Compound; Symmetry; Case; Functional; Volume [Å³/atom]; measured
MgPo; P63/mmc; -; r2SCAN+rVV10; 28.4; -
Cs₂MnSnO₄; Pca2₁; -; r2SCAN+U; 20.4; -
K4ZnSeS2; P21/c; -; DFT-HSE06; 30.4; -
Sc₂NiRu; Fm3̄m; -; revTPSS; 15.7; -
CdP₂; I4₁22; -; r2SCAN+rVV10; 22.1; CdP2 (Pna21): volume 23.07 Å³/atom (diffraction)
KNaNb2O6; R3; -; DFT-r2SCAN; 12.7; -
Zn4Ga5Al3O16; R-3m; -; DFT-r2SCAN; 10.0; -
Bi4Sc2In6Ga4O21; Cm; -; DFT-r2SCAN; 14.0; -
RuO₂H; P2₁; nonmagnetic calculation; DFT-r2SCAN; 8.2; -
VOsSb₃; P4̄c2; -; DFT-r2SCAN; 20.0; -
MnCo3; R-3m; -; DFT-r2SCAN; 11.6; -
In₂Ga₂TeSe₃Cl₄; P1; -; DFT-HSE06; 31.8; -
NaMgPb; P4/nmm; -; DFT-r2SCAN; 27.9; -
PdAu3H; P4/nmm; -; DFT-r2SCAN; 14.3; -
AuAsTe; C2/c; -; r2SCAN+rVV10; 24.9; -
Ru₂BeSi; Fm3̄m; -; DFT-r2SCAN; 11.5; -
Ga₂GeO₅; Imm2; -; DFT-r2SCAN; 10.7; -
BeCdGe₂P₄; I4̄; -; DFT-HSE06; 19.9; -
Bi₂SnS₄; Pnma; -; DFT-r2SCAN; 25.0; -
KVCl6; C2/c; -; r2SCAN+rVV10; 23.9; -
Na₄ScAs; P4/nmm; -; DFT-r2SCAN; 31.9; -
Cu₂BeSiSe₄; Pc; -; DFT-r2SCAN; 19.7; -
Zn4SeS3; P-43m; -; DFT-HSE06; 20.7; -
MgAl₂Se₄; R3̄m; -; r2SCAN+rVV10; 23.9; -
Zn₁₁Tl; I4₁/amd; -; DFT-r2SCAN; 16.1; -
Lu₂Cu₂O₅; Pna2₁; -; DFT-r2SCAN; 12.5; volume 12.50 Å³/atom (diffraction)
TlCuO; Cmcm; -; r2SCAN+U; 23.6; -
RhIr2Sn3; Pmc21; -; DFT-r2SCAN; 19.7; -
Cs3AgZnGaSb3; P-6; -; HSE06+D3; 35.0; -
RbDyP₂O₇; P2₁/c; -; DFT-r2SCAN; 16.2; -
TiCu₇; Fm3̄m; -; DFT-r2SCAN; 12.2; -
ScInTe₂; R3̄m; -; DFT-r2SCAN; 30.8; -